Calculated properties

As measured, PtSn4 (orthorhombic PtSn4, Ccce) has a work function of 4.7 eV (film, (010) face, photoemission secondary electron cut-off). According to r²SCAN, the PtSn4(110) surface (Ccce, #68) (8.4 Å film) has a work function Φ of 4.3 eV.
According to HSE06, a sheet of BiSbTe3 has an electron affinity (EA) of 4.4 eV.
When bulk ZnS (6H, P63mc) is measured, the band gap is 3.84 eV. According to HSE06@PBE, the 6H-zinc(II) sulfide(10-10) surface (10.9 Å film) has a calculated direct band gap of 2.145 eV.
According to PBEsol, Pt3PdSi4 (Pmc21, #26) has a ΔH_f of -0.7 eV/atom.
According to r2SCAN+D4, InGaSSe (Pm) has a calculated band gap of 1.1 eV.
At the PBE level, the PtNiGa2(110) surface (P4/mmm, #123) (4.2 Å film) (remark: doubtful) shows a N(E) within ~0.2 eV of E_F of 0.591 states/eV per atom.
At the PBE+D3(BJ) level, a neutral As vacancy in K2GeAs2 (Ibam) (30-atom cell) shows a calculated occupied-unoccupied gap of 0.274 eV.
At the r²SCAN level, ordered NaMgSb0.5P0.5 (Cm, #8) shows a ρ of 2.408 g/cm³, a mean nearest-neighbour (NN) spacing of 2.716 Å, a lattice parameter a of 20.73 Å, a lattice parameter b of 4.517 Å, a lattice parameter c of 7.828 Å and an angle β between the conventional lattice vectors a and c of 111.5 °.
Measurements on SrF2 (Fm-3m) find a formation enthalpy of -1215 kJ/mol (298 K). According to PBEsol, fluorite-type strontium fluoride has a ΔH_f of -4.0 eV/atom.
According to rev-vdW-DF2, a 2D sheet of HfPt3Se4Te4 (P3m1, #156) (1 layer) has a hole eff. mass (directional harmonic avg.) of 0.415 m0.
At the PBE+D3(BJ) level, Ge2CO2 (I-4m2) shows a ΔH_f of -0.7 eV/atom.
According to HSE06, the ordered Al0.75In0.25N(010) surface (Cm, #8) (6.4 Å film) has an electron affinity (EA) of 3.4 eV.
According to r²SCAN, neutral S on the Se site (site 3 of 4) in ordered GeS0.25Se1.75 (C2, #5) (36-atom cell) has a calculated maximum bandgap in the neighbourhood of the Fermi energy of 2.110 eV and a calculated occupied-unoccupied gap of 2.110 eV.
According to PBEsol, the NiCu5(100) surface (C2/m, #12) (18.4 Å film) has a mean nearest-neighbour (NN) spacing of 2.484 Å, a film thickness (nucleus to nucleus) of 16.29 Å and a separation of the closest pair of atoms of 2.468 Å.
At the PBE+D3(BJ) level, Bi substituting for Mo (site 1 of 4) in Mo4S5Se3 (P3m1) (1 in 12) shows a lattice parameter a of 3.254 Å, a lattice parameter c of 24.52 Å, a doped-site bond distance d_avg, averaged over the 6 nearest neighbours of 2.753 Å and a relative change in volume per atom of 3.183 %.
At the PBEsol level, the GaAl2As3(11-20) surface (P3m1, #156) (4.0 Å film) shows an ionization potential of 5.5 eV.